First-principles data

C15 NdIr₂ / DFT-HSE06 / volume 18.4 Å³/atom [observed: volume = 18.33 Å³/atom (diffraction)]
Tl₂CdSnSe₄ (space group I4̄2m) / DFT-HSE06 / volume 29.2 Å³/atom
Be₄Si₂O₇(OH)₂ (space group Cmc2₁) / vdW-DF3-opt2 / volume 8.9 Å³/atom [observed: volume = 8.94 Å³/atom (diffraction)]
zinc aluminate spinel (space group Fd3̄m) / DFT-PBEsol / volume 9.5 Å³/atom [observed: volume = 9.44 Å³/atom (diffraction)]
BiPS₄ (bismuth tetrathiophosphate) (space group Ibca) / revPBE+D3 / volume 22.4 Å³/atom [observed: volume = 24.13 Å³/atom (diffraction)]
marcasite-type ruthenium diphosphide (space group Pnnm) / rVV10 / volume 15.2 Å³/atom [observed: volume = 14.42 Å³/atom (diffraction)]
NiAs-type PtSn (space group P6₃/mmc) / BEEF-vdW / volume 21.4 Å³/atom [observed: volume = 19.81 Å³/atom (diffraction)]
NbMn₂ Laves phase / DFT (LDA) / volume 12.4 Å³/atom